Calculations on monoclinic AuGaS<sub>3</sub> (C2/c, #15) with PET-MAD-S 1.6+D3(BJ) (machine-learned potential) (remark: without LO-TO splitting) yield a top optical phonon of 367 cm⁻¹.

With DFT-PBEsol, we obtain for Al3As2Sb (P3m1) (+0.75% uniaxial strain along [0001]) (remark: without LO-TO splitting) a top optical phonon of 365 cm⁻¹.

Calculations on beta′-AgZn (Pm-3m) with DFT-PBEsol (remark: without LO-TO splitting) yield a top optical phonon of 164 cm⁻¹.

Calculations on tetragonal AsIn<sub>2</sub>P (P-4m2, #115) (+2.25% [001] uniaxial strain) with revPBE+D3(BJ) (remark: without LO-TO splitting) yield a top optical phonon of 303 cm⁻¹.

Calculations on orthorhombic AlInMgO<sub>4</sub> (Imma, #74) with MACE-MPA-0 (machine-learned potential) (remark: without LO-TO splitting) yield a top optical phonon of 637 cm⁻¹.

With MACE-MPA-0+D3(BJ) (machine-learned potential), we obtain for orthorhombic Cd<sub>2</sub>HgS<sub>3</sub> (Imm2, #44) ((001)-plane biaxial strain: -2.25%, cell clamped out of plane) (remark: without LO-TO splitting) a top optical phonon of 301 cm⁻¹.

With MACE-MPA-0 (machine-learned potential), we obtain for rutile SnO2 (P42/mnm) (+2.4% shear strain between [001] and [100]) (remark: without LO-TO splitting) a top optical phonon of 707 cm⁻¹. Experiment gives unstrained SnO2 (P42/mnm) a highest zone-centre phonon of 781 cm⁻¹ (Raman).

Calculations on hexagonal OSW (P-6m2, #187) with optB88-vdW (remark: without LO-TO splitting) yield a top optical phonon of 670 cm⁻¹.